First-principles data

1. cubic perovskite O3PbSn: HSEsol computed E_g^dir 4.250 eV; vs measured: O3PbSn (Fd-3m): band gap = 2.8 eV (powder, UV-vis diffuse reflectance)
2. S2Ti, 2D slab, fixed TiSe2 cell: PBE+SOC computed E_g^dir 0.440 eV
3. cubic Li2O (No. 225), +1.6% equibiaxial strain in (111), other strain components zero: GGA-PBEsol computed E_g^dir 5.067 eV
4. orthorhombic O4ScTa (No. 65), biaxially strained by -3.6% in the (001) plane: GW (G0W0 from PBE) computed E_g^dir 4.106 eV
5. monoclinic GeSi11 (No. 8), +3.6% equibiaxial strain in (001), other strain components zero: GGA-PBE computed E_g^dir 0.864 eV
6. orthorhombic O2Zr (No. 29), uniaxial strain ∥ [100]: +2.4%, transverse dimensions constant: HSE06@PBE computed E_g^dir 6.035 eV; vs measured: unstrained O2Zr (monoclinic, P21/c): smallest direct gap = 5.3 eV (electron energy loss spectroscopy)
7. GaS, 2D slab, in-plane uniaxial ε = +1%, ⊥ shortest lattice translation, other dimensions kept constant: HSE06@PBE computed E_g^dir 3.196 eV
8. hexagonal ordered Sn0.5Si0.5O2 (No. 187): RPBE computed E_g^dir 3.096 eV
9. tetragonal ordered Ge0.5Si2.5N4 (No. 82), biaxially strained by +1% in the (001) plane: HSE06@PBE computed E_g^dir 5.309 eV
10. rhombohedral ClHNa2 (No. 166), biaxially strained by +0.5% in the (10-10) plane: HSE06@PBE computed E_g^dir 5.093 eV
11. InAl7N8 (P4/mmm), +3% biaxial strain in the (001) plane, other dimensions held: HSE06@PBE computed E_g^dir 4.143 eV
12. monoclinic BiS2 (No. 12), [100] axis strained uniaxially by -1.6%: GGA-PBE computed E_g^dir 1.192 eV
13. monoclinic ordered InSe0.25S0.75 (No. 6): r²SCAN computed E_g^dir 1.824 eV
14. tetragonal BaTiO3 (P4mm): GW (G0W0 from PBE) computed E_g^dir 3.724 eV; vs measured: smallest direct gap = 3.05 eV (tetragonal, single crystal, 298 K, from k^2 extrapolation, optical absorption edge)
15. trigonal AlAsInP (No. 156): revPBE+D3(BJ) computed E_g^dir 0.856 eV
16. orthorhombic ordered Sn0.25Ge0.125Si0.625 (No. 35): vdW-DF-cx computed E_g^dir 0.196 eV